| Formula | Space group | Case | experiment | Method | Remark | Result |
|---|---|---|---|---|---|---|
| GdGe26Si26N | R3m, no. 160 | - | - | DFT-HSE06 | - | computed energy band gap 0.00 eV |
| CaBaSiO4 | Pnma, no. 62 | - | - | an estimate of Ce³⁺'s light (PBEsol ΔSCF and a learned potential's force constants, scaled to measurement) | in a strongly distorted host | estimated Ce³⁺ 5d→4f emission energy 3.03 eV |
| Al6Pt3Ni | P3m1, no. 156 | (11-20)-oriented surface, no spin | - | DFT-r2SCAN | - | electron work function 4.86 eV |
| Rb5Gd2Sc3O10 | Cmcm | (011) surface | - | r2SCAN+rVV10 | - | ionization energy 3.88 eV |
| ScCu3Te3 | Imm2, no. 44 | - | - | r2SCAN+rVV10 | - | heat of formation -0.46 eV/atom |
| scheelite-type ScVO4 | I41/a | ion: H, by: interstitial, directions: 3 | - | HSE06 (on a learned potential's structures, which DFT didn't relax again where its forces were small, with any size correction from that potential's own relaxations, and in HSE06's lattice) | - | E_m (H_i, 3D, HSE06) 0.64 eV |
| Nb2Ta3O11ClF | Cmcm, no. 63 | - | - | r2SCAN+D4 | - | largest atom-resolved magnetic moment 0.20 μB; magnetisation μ_0M 0.00 T; magnitude of the spin polarisation of the Fermi-level density of states 0.00 %; ferromagnetic stabilization energy relative to the lowest competing magnetic order -16.4 meV per magnetic atom |
| α-VNaO3 | - | - | VNaO3 (Cc): volume 13.74 Å³/atom (diffraction) | DFT-r2SCAN | - | volume 13.8 Å³ per atom |
| AlFe4Si3 | R3, no. 146 | (11-23)-oriented surface | - | DFT-r2SCAN | on the Fe2AlSi side of (11−23), with the saddle 0.07 eV below the gas | activation barrier E_a for dissociative adsorption of NH3(g) calculated with the r2SCAN functional 0.00 eV |
| Al5La3O12 garnet | - | - | - | DFT-r2SCAN | - | shear modulus 95 GPa; tensile modulus 240 GPa |
| La4Ga6O15 | Ima2 | (101) surface | - | DFT-r2SCAN | - | surface formation energy 1.17 J/m^2 |
| Bi2Ca2O7 | Imma, no. 74 | - | - | DFT-r2SCAN | - | crystallographic density D_x 6.52 g/cm3; formation energy with respect to competing phases -19 meV/atom; atomisation energy per atom 4.46 eV/atom |
| (H3O)Cd(HCl)Cl2F | C2/m | - | - | r2SCAN+rVV10 | - | volume 15.3 Å³ per atom |
| AgLi2KP2O7 | C2/c, no. 15 | (001)-oriented surface | - | r2SCAN+rVV10 | - | semilocal EA 1.81 eV; VBM depth below vacuum (semi-local functional) 5.56 eV |
| RbCuTe | Cmcm | (110) surface | - | DFT-r2SCAN | - | surface formation energy 0.17 J/m^2 |
| chalcopyrite SnZnAs2 | - | - | density 5.53 g/cm³ (chalcopyrite, pycnometric) | DFT-r2SCAN | - | crystallographic density D_x 5.48 g/cm3; formation energy with respect to competing phases -93 meV/atom; atomisation energy per atom 2.86 eV/atom |